Calculations on the (21-1) face of triclinic Tm3Bi13O24 [P1] with r²SCAN yield a surface energy per unit area of 0.5 J/m^2.
With r²SCAN, we obtain for the (113) face of tetragonal K2HgTe [P4/mmm] an ionization potential of 3.6 eV.
With r²SCAN, we obtain for the (110) face of tetragonal Mn7Si2B6 [I-4m2] a surface energy per unit area of 2.2 J/m^2.
With r²SCAN, we obtain for monoclinic BaLa2Hf6N9 [C2/m] a calculated energy gap of 0.0 eV.
In the lab, SiC (4H, P63mc) shows an electron affinity of 3.1 eV. In the lab, SiC (cubic, F-43m) shows an ionisation energy of 7 eV (photoemission threshold). Calculations on the (10-10) surface of 2H-SiC [P63mc] with HSE06, as a correction to r2SCAN+rVV10 yield a HSE06 depth of the valence band maximum below the vacuum level of 6.13 eV and a HSE06 electron affinity of the most stable surface of 2.98 eV.
When LiAsO3 (R-3) is measured, the volume is 9.48 Å³/atom (diffraction). Calculations on LiAsO3 [Pnna] with r2SCAN+rVV10 yield a volume of 9 Å^3/atom.
Calculations on the (001) face of orthorhombic Rh2InSn3 [Fmm2] (sites: 2) with RPA, on RPBE's structures yield an adsorption energy of CO in the random phase approximation of -0.69 eV.
Calculations on rhombohedral ScHf2Ti6N9 [R-3] with r²SCAN yield a volume of 10 Å^3/atom.